Calculated properties

With vdW-DF-C09, we obtain for γ-silicon nitride [Fd3̄m, No. 227] (+1.5% uniaxial strain along [111]) a calculated electronic band gap of 3.19 eV. Experiment gives unstrained Si3N4 (Fd-3m) a band gap of 4.85 eV (powder, soft X-ray emission and absorption).